First-principles data

PBEsol0 run on Pb₂HgS₂Te in I4̄m2 finished: calculated Eg^dir = 1.939 eV
GW (G0W0 from PBEsol) run on AuVF₆ in R3̄, +2% axial strain in the [0001] direction finished: calculated Eg^dir = 2.618 eV
evGW0@r2SCAN run on AgCuCdSiS4 in I-4 finished: calculated Eg^dir = 1.816 eV
HSE06 run on ZrO₂ in Pca2₁, -3% (010) biaxial strain finished: calculated Eg^dir = 5.869 eV, hole conductivity effective mass (directional harmonic mean) = 1.994 m_e, strain energy Es = 27.11 meV/atom, average in-plane normal stress (+ tensile, − compressive) = -12.81 GPa; vs measured: unstrained ZrO2 (monoclinic, P21/c): smallest direct gap 5.3 eV (electron energy loss spectroscopy)
HSE06 run on LiNbRuSi in F4̄3m finished: calculated Eg^dir = 2.043 eV, hole conductivity effective mass (directional harmonic mean) = 0.529 m_e
PBEsol run on UCdO₄ in Cmmm, +2.4% axial strain in the [001] direction finished: calculated Eg^dir = 2.066 eV
PBEsol run on Ca2TiGeO6 in I4/m finished: calculated Eg^dir = 2.945 eV
r2SCAN run on Na₄GaCl₅ in C2/m, +2% (001) biaxial strain finished: calculated Eg^dir = 4.258 eV
r2SCAN run on ScSiGeTaO₈ in I4̄m2, +0.8% (001) biaxial strain finished: calculated Eg^dir = 4.516 eV
HSE06+D3(BJ) run on Sn2Pt3S5Se5 in P3m1, at 2 GPa finished: calculated Eg^dir = 1.480 eV
GW (G0W0 from PBE) run on NaNCO in R3m, at 8 GPa finished: calculated Eg^dir = 8.035 eV
HSE06 run on KAlSe₂ in I4/mcm finished: calculated Eg^dir = 3.970 eV, median energy of optical transitions = 7.242 eV